DFT results

## rutile MoO2 [P42/mnm]
PBEsol results
a: 4.620 Å
lattice parameter c: 3.163 Å
ρ: 6.295 g/cc
average nearest-neighbor distance: 1.992 Å
minimum nearest-neighbour distance: 1.992 Å
experimental value: a = 4.847, c = 2.814 Å (diffraction); MoO2 (rutile-type): density = 6.47 g/cm³

## ordered In0.5Ga0.5S [P6_3mc], lead at the gallium position, 12.5% Pb-doped
r²SCAN+D3(BJ) results
a: 3.757 Å
lattice parameter c: 16.05 Å
average distance from the impurity site to the 4 nearest atoms: 2.742 Å
relative change in mean atomic volume: 2.913 %

## Cu2HgSnS4 [I-42m], Bi substituting for Sn, 1 in 4
PBE results
a: 5.656 Å
lattice parameter c: 11.16 Å
average distance from the impurity site to the 4 nearest atoms: 2.669 Å
relative change in mean atomic volume: 1.437 %

## Ba3Mn2O8 [R-3m]
PBEsol results
a: 5.659 Å
lattice parameter c: 21.25 Å
experimental value: a = 5.711, c = 21.444 Å (295 K, diffraction)